Compound; Symmetry; Case; Functional; Result; expt.
Zn2PbSe4; #121; -; hybrid DFT (HSE06); calculated minimum vertical band gap 0.352 eV; -
PbBi2HfO6; #146; lattice fixed to that of CaBi2HfO6; AM05; calculated minimum vertical band gap 2.220 eV; -
Cs2CuAuCl2Br4; #139; [100] axis strained uniaxially by -3%; PBE0; calculated minimum vertical band gap 1.849 eV; -
ZnGeO3; Pnma; -; N12-SX; "calculated minimum vertical band gap 4.099 eV; median ħω of optical transitions 12.02 eV"; -
C26H12S8; P-1; at 1 GPa; HSE06+D3(BJ); calculated minimum vertical band gap 1.917 eV; -
Cs2CdTiO4; #82; -; r2SCAN+D3(BJ); calculated minimum vertical band gap 4.068 eV; -
C18H22P2O4; #2; -; B3PW91; calculated minimum vertical band gap 4.607 eV; -
NaZnF3; R3c; -; B3PW91; calculated minimum vertical band gap 6.372 eV; -
C8H6O4S2W; P-1; at 3 GPa; HSE06+D3; "calculated minimum vertical band gap 2.322 eV; harmonic mean of the directional hole effective masses 3.121 m0"; -
RbCuC2; #131; -; hybrid DFT (HSE06); "calculated minimum vertical band gap 3.280 eV; polycrystalline shear modulus in the Voigt-Reuss-Hill approximation 13.03 GPa; aggregate Young's modulus Y (VRH) 33.83 GPa; stiffness matrix element C11 152.6 GPa; stiffness matrix element C12 3.46 GPa; stiffness matrix element C13 6.67 GPa"; -
C4H10Se; #1; lattice fixed to that of C4H10S; DD-r2SCANH; calculated minimum vertical band gap 6.162 eV; -
α-TeO2; -; ε_biax = +2% in the (001) plane; hybrid DFT (HSE06); "calculated minimum vertical band gap 4.113 eV; harmonic mean of the directional hole effective masses 3.733 m0; median ħω of optical transitions 7.814 eV; strain energy 1.963 meV atom⁻¹; ⟨σ∥⟩ (tension positive) 1.408 GPa"; unstrained TeO2 (alpha-TeO2 (paratellurite), P41212): smallest direct gap 3.79 eV (powder, diffuse reflectance spectroscopy)